Simulation summary

Ni1 O1 (space group R-3m), +3% uniaxial strain along [11-20]; mBJ; net magnetization: 0.0 μ_B/atom
Cr1 Fe1 Ni1 Zn1 (space group P4mm); DFT (PBEsol); net magnetization: 1.5 μ_B/atom
ReSeTe (space group P-6m2); r2SCAN+rVV10; net magnetization: 0.2 μ_B/atom
Ba2TiVS6 (space group P-3m1); DFT (PBEsol); net magnetization: 0.0 μ_B/atom
Mn1 O5 Ti2 (space group Cmcm); PBE+U; net magnetization: 0.0 μ_B/atom
Ba4 Fe2 In2 O9 (space group Fmmm); PBE+U; net magnetization: 0.0 μ_B/atom
Cr1 Nb1 O4 (space group I-4m2); DFT (LDA); net magnetization: 0.5 μ_B/atom
Fe2 Ni1 (space group P-3m1), -1% biaxial strain in the (0001) plane; DFT (PBE); net magnetization: 1.9 μ_B/atom
CdV2P4O14 (space group P-1); DFT (PBE); net magnetization: 0.2 μ_B/atom
As3 Ga3 Mg1 Mn6 (space group P-6m2), +2.4% biaxial strain in the (0001) plane; DFT (PBE); net magnetization: 1.0 μ_B/atom
Cr1 Fe1 Ga2 (space group P4/mmm), +2.4% uniaxial strain along [110], other dimensions held; DFT (PBE); net magnetization: 0.0 μ_B/atom
Mg1 Mn2 S4 (space group Fd-3m), -3% uniaxial strain along [110]; DFT (LDA); net magnetization: 0.6 μ_B/atom
Pb2V4O9F2 (space group C2/m); DFT (r2SCAN); net magnetization: 0.0 μ_B/atom
spinel ZnCr2O4, -1.2% biaxial strain in the (001) plane; DFT (PBEsol) (remark: not the ground state); net magnetization: 0.9 μ_B/atom
Eu1 Pt1 Sb1 (space group Pnma); PBE+U; net magnetization: 0.0 μ_B/atom
wolframite NiWO4, -0.75% biaxial strain in the (001) plane; DFT (PBE); net magnetization: 0.3 μ_B/atom
Cl6 Cr1 Ru1, freestanding sheet; hybrid DFT (HSE06) (remark: doubtful); net magnetization: 0.2 μ_B/atom
AlRuO3 (space group Pm-3m); DFT (PBE) (remark: not the ground state; doubtful); net magnetization: 1.0 μ_B/atom
Co1 Cu5 Ni4 (space group P-6m2), +3% biaxial strain in the (0001) plane; DFT (PBE); net magnetization: 0.2 μ_B/atom
Na2FeO4 (space group Cmcm), -1.6% biaxial strain in the (001) plane; DFT (r2SCAN); net magnetization: 0.3 μ_B/atom
MnCoPdNi (space group Pmmm); DFT (LDA); net magnetization: 1.4 μ_B/atom
Fe3 N1 Rh1 (space group Pm-3m); DFT (PBEsol); net magnetization: 1.6 μ_B/atom [measured: net moment = 1.66 μB/atom (from the saturation magnetisation)]
L10 NiPd (space group P4/mmm), +3.6% shear strain between [100] and [001]; DFT (PBE); net magnetization: 0.5 μ_B/atom
Mn2Ni2Nb2O9 (space group P-3c1); PBE+U; net magnetization: 0.0 μ_B/atom